Simulation summary

Crystal & Space group & Case & Theory & Calculated smallest direct gap [eV] & measured \\
\hline
Mo$_{2}$SSe$_{3}$ & C2/m & two-dimensional (2D) nanosheet, 1 ML & DFT-LDA & 1.569 & - \\
BiSeI & Pnma & (010) surface, 8.4 Å film & HSEsol & 2.638 & BiSeI (Pnma): smallest direct gap 1.39 eV (film, room-temperature photoluminescence peak) \\
3R-WS2 & R3m & sheet, 2 layers & PBE+D3(BJ) & 1.845 & bulk WS2 (3R, R3m): smallest direct gap 2.06 eV (77 K, A exciton transition energy, exciton binding not added) \\
Ge2Si3 & C2/m & (001) surface, 10.6 Å film, hydrogen-capped & HSE06@PBE & 1.810 & - \\
(11-20) Si$_{2}$GeSn surface & R3m & H-capped slab of thickness 8.2 Å & hybrid DFT (HSE06) & 1.759 & - \\
MoSSe & P-3m1 & two-dimensional (2D) nanosheet, layer count 3 & DFT (PBE) & 0.937 & - \\
(010) Sc$_{2}$YLaO$_{6}$ surface & Cm & 5.2 Å thin film & hybrid DFT (HSE06) & 4.014 & - \\
GeHfO$_{4}$ & P2$_{1}$/m & - & HSE06@PBE & 5.899 & - \\